* Hf1 O4 Pt1 (#10): r²SCAN shear modulus 101 GPa, Young's modulus 264 GPa
* Mo3 N2 Nb1 (#99): PBEsol shear modulus 155 GPa, Young's modulus 400 GPa
* B1 Cr1 O3 (#167): r²SCAN shear modulus 125 GPa, Young's modulus 314 GPa
* Pd3 S1 (#63): r²SCAN shear modulus 42 GPa, Young's modulus 114 GPa
* Li2TaNbO4 (Pmma): r2SCAN+rVV10 shear modulus 95 GPa, Young's modulus 240 GPa
* Sc8Hf3TaN12 (C2): r²SCAN shear modulus 184 GPa, Young's modulus 439 GPa
* C3 N2 Nb2 Ti3 (#164): r²SCAN shear modulus 171 GPa, Young's modulus 430 GPa [experiment: C3 N2 Nb2 Ti3 (alloy, Fm-3m): Young's modulus 480 GPa (sound velocity)]
* As8 Cd4 Ge2 Si1 Sn1 (#1): r2SCAN+rVV10 shear modulus 30 GPa, Young's modulus 78 GPa
* BaPr3Cu4 (P3m1): r2SCAN+rVV10 shear modulus 10 GPa, Young's modulus 29 GPa
* Ca1 O6 Sr1 Zr2 (#26): r²SCAN shear modulus 91 GPa, Young's modulus 229 GPa
* ThMgNi4 (F-43m): r²SCAN shear modulus 53 GPa, Young's modulus 141 GPa
* B4 Cs5 O12 Sc2 Tl1 (#1): r²SCAN shear modulus 9 GPa, Young's modulus 25 GPa
* Cd2 Li4 P2 Se1 (#164): r2SCAN+D4 shear modulus 33 GPa, Young's modulus 81 GPa
* As1 In1 Se1 (#62): r2SCAN+rVV10 shear modulus 13 GPa, Young's modulus 33 GPa
* Be1 I12 Y6 (#148): PBEsol shear modulus 13 GPa, Young's modulus 30 GPa
* Zn2GeS2 (Imm2): r²SCAN shear modulus 38 GPa, Young's modulus 99 GPa